DFT results

compound & symmetry & theory & average volume per atom [Å3/atom] & experimental value \\
\hline
Bi4Au2O9 & P-421c & r2SCAN+rVV10 & 15.0 & Bi4Au2O9 (Pbca): volume = 15.05 Å³/atom (diffraction) \\
BaCoS$_2$ (barium cobalt sulfide) & No. 11 & r2SCAN meta-GGA & 23.1 & BaCoS2 (Cmme): volume = 23.37 Å³/atom (diffraction) \\
Mg$_2$CO$_4$ & No. 227 & r2SCAN meta-GGA & 8.1 & - \\
ordered Cu$_3$Ta$_{0.5}$Nb$_{0.5}$Se$_4$ & No. 216 & r2SCAN meta-GGA & 22.7 & - \\